{"formula": "PbSnTe2", "sg": "R-3m", "measured": "Pb0.5Sn0.5Te (alloy, cubic rocksalt, Fm-3m): highest zone-centre phonon = 29.04 cm⁻¹ (5 K, inelastic neutron scattering)", "xc": "r2SCAN+rVV10", "remark": "without LO-TO splitting", "top optical phonon [cm-1]": 111}
{"formula": "SrPb4Se5", "sg": "I4/m", "case": "temperature: 600, bands: hse06, carriers: holes, doping: 19", "xc": "r2SCAN's bands fitted to HSE06's (with spin-orbit coupling)", "band gap of the bands used, in HSE06 with spin-orbit coupling [eV]": 1.02}
{"formula": "CaPb5", "sg": "P-3m1", "xc": "r²SCAN", "net moment [μB/atom]": 0.0}
{"formula": "La3Cu2O6", "sg": "I4/mmm", "xc": "r2SCAN, from the optical spectrum", "plasma energy of the free electrons [eV]": 2.79}
{"formula": "ZnTiO3", "sg": "P21/c", "measured": "ZnTiO3 (R-3): formation enthalpy = -309.1 kcal/mol (298 K)", "xc": "r2SCANh", "energy of formation [eV/atom]": -2.7}
{"formula": "TaMoO4", "sg": "I41md", "case": "temperature: 300", "xc": "r2SCAN+U", "remark": "without scattering by spins", "lattice thermal conductivity in its best direction at 300 K by the Boltzmann equation in r2SCAN+U [W/(m K)]": 18.81, "mean lattice thermal conductivity with one isotope of each element at 300 K by the Boltzmann equation in r2SCAN+U [W/(m K)]": 16.07, "lattice thermal conductivity along a at 300 K by the Boltzmann equation in r2SCAN+U [W/(m K)]": 14.33, "lattice thermal conductivity along b at 300 K by the Boltzmann equation in r2SCAN+U [W/(m K)]": 14.33, "lattice thermal conductivity along c at 300 K by the Boltzmann equation in r2SCAN+U [W/(m K)]": 18.81}
{"formula": "SnBiPS", "sg": "Pmn21", "xc": "r2SCAN+rVV10", "density [g/cm³]": 6.24, "energy above competing phases [meV/atom]": 72, "cohesive energy [eV/atom]": 3.35}
{"formula": "Co4Be3Si", "sg": "Im-3m", "case": "(310) face, ISPIN = 1", "xc": "r²SCAN", "surface energy [J/m2]": 3.2}
{"formula": "BaTeO3", "sg": "P41", "xc": "r²SCAN", "density [g/cm³]": 5.32, "energy above competing phases [meV/atom]": 39, "cohesive energy [eV/atom]": 4.62}
{"formula": "RbBaTiTaO6", "sg": "Cmc21", "xc": "r2SCAN, of the electrons alone, at long wavelengths", "birefringence": 0.123, "refractive index": 2.168}
{"formula": "titanite (CaTiSiO5)", "sg": "C2/c", "measured": "density = 3.5 g/cm³ (titanite)", "xc": "r2SCAN+rVV10", "density [g/cm³]": 3.57, "energy above competing phases [meV/atom]": -35, "cohesive energy [eV/atom]": 6.65}
{"formula": "BaO3", "sg": "Aea2", "case": "(120) surface", "xc": "r²SCAN", "remark": "may be polar", "surface energy [J/m2]": 0.7}
{"formula": "PbCuOSe", "sg": "P4/nmm", "xc": "r2SCAN, from the optical spectrum", "plasma energy of the free electrons [eV]": 2.93}
{"formula": "calcite-type AlBO3", "xc": "r²SCAN", "highest vibration at Γ, without the longitudinal shift [cm⁻¹]": 1269, "frequency of the strongest Raman line above 50 cm⁻¹ [cm⁻¹]": 938, "scattering efficiency of the strongest Raman line above 50 cm⁻¹ [10⁻⁹ per cm and steradian]": 16.7, "share of the strongest Raman line in the spectrum's area [%]": 85, "scattering efficiency of all the Raman lines above 50 cm⁻¹, longitudinal ones aside [10⁻⁹ per cm and steradian]": 19.7}
{"formula": "Cs2AuPO4", "sg": "C2/m", "xc": "r²SCAN", "remark": "without LO-TO splitting", "top optical phonon [cm-1]": 1110}
{"formula": "CdAl2O4", "sg": "R-3", "xc": "r²SCAN", "net moment [μB/atom]": 0.0}
{"formula": "TlTaSe3", "sg": "Pnma", "xc": "HSE", "calculated band gap [eV]": 0.6}
{"formula": "Hf6NbN7", "sg": "R3m", "xc": "r²SCAN", "shear modulus [GPa]": 188, "Young's modulus [GPa]": 461}
{"formula": "Na6Cu3ZrTi2O12", "sg": "C2/m", "xc": "r²SCAN", "bulk modulus [GPa]": 107}
{"formula": "orthorhombic Ba2SiO4", "sg": "Pnma", "xc": "r²SCAN", "bulk modulus [GPa]": 80}
{"formula": "LiMo3N4", "sg": "Pbcm", "xc": "r²SCAN", "shear modulus [GPa]": 201, "Young's modulus [GPa]": 486}
{"formula": "Ta3CuAl2C", "sg": "Fd-3m", "xc": "r2SCAN, intrinsic part, bands filled at 300 K", "spin Hall conductivity in r2SCAN [ħ/e S/cm]": -1386, "spin Hall conductivity in r2SCAN with the spin along its own flow [ħ/e S/cm]": 0}
{"formula": "(NH4)2SiF6", "sg": "I4/m", "measured": "(NH4)2SiF6 (Fm-3m): formation enthalpy = -629.7 kcal/mol, or -1.606 eV/atom (298 K)", "xc": "rev-vdW-DF2", "energy of formation [eV/atom]": -1.6}
{"formula": "CsLiAlF5", "sg": "Imma", "xc": "r2SCAN+rVV10", "density [g/cm³]": 3.82, "energy above competing phases [meV/atom]": 38, "cohesive energy [eV/atom]": 4.87}
{"formula": "Cs7Cu7O12(O2)2", "sg": "C2/m", "case": "(11-2) face", "xc": "r2SCAN+U", "remark": "may be polar", "surface energy [J/m2]": 0.4}
{"formula": "YRhTe", "sg": "F-43m", "xc": "r2SCAN+rVV10", "calculated band gap [eV]": 0.7}
{"formula": "Hf3InB4", "sg": "P-6m2", "xc": "r²SCAN", "density [g/cm³]": 11.18, "energy above competing phases [meV/atom]": 11, "cohesive energy [eV/atom]": 6.66, "states at Fermi level [per eV per atom]": 0.24}
{"formula": "LTT La2NiO4", "xc": "r2SCAN+U", "remark": "without scattering by spins", "lattice thermal conductivity along a at 300 K by the Boltzmann equation in r2SCAN+U [W/(m K)]": 2.76, "lattice thermal conductivity along b at 300 K by the Boltzmann equation in r2SCAN+U [W/(m K)]": 2.76, "lattice thermal conductivity along c at 300 K by the Boltzmann equation in r2SCAN+U [W/(m K)]": 2.90, "lattice thermal conductivity in its best direction at 300 K by the Boltzmann equation in r2SCAN+U [W/(m K)]": 2.90, "mean lattice thermal conductivity with one isotope of each element at 300 K by the Boltzmann equation in r2SCAN+U [W/(m K)]": 2.82}
{"formula": "Na2HgCl4", "sg": "Pbam", "case": "ISPIN = 1", "xc": "r2SCAN+rVV10", "energy of formation [eV/atom]": -1.6}
{"formula": "Pa2U2C3", "sg": "C2/m", "xc": "r²SCAN", "energy of formation [eV/atom]": -0.3}
{"formula": "GeSi2O6", "sg": "C2", "xc": "r²SCAN", "bulk modulus [GPa]": 40}
{"formula": "Na2LiAs", "sg": "R3m", "case": "temperature: 300", "xc": "Boltzmann equation in PET-MAD, on a structure that the potential relaxed and DFT didn't", "mean lattice thermal conductivity at 300 K by the Boltzmann equation in a learned potential [W/(m K)]": 1.89, "lattice thermal conductivity in its best direction at 300 K by the Boltzmann equation in a learned potential [W/(m K)]": 2.12, "lattice thermal conductivity in its worst direction at 300 K by the Boltzmann equation in a learned potential [W/(m K)]": 1.43, "ratio of the best direction's lattice thermal conductivity to the worst's at 300 K by the Boltzmann equation in a learned potential": 1.48, "mean lattice thermal conductivity with one isotope of each element at 300 K by the Boltzmann equation in a learned potential [W/(m K)]": 1.90, "mean width of the phonons, as a share of their frequency, at 300 K by the Boltzmann equation in a learned potential [%]": 3.65}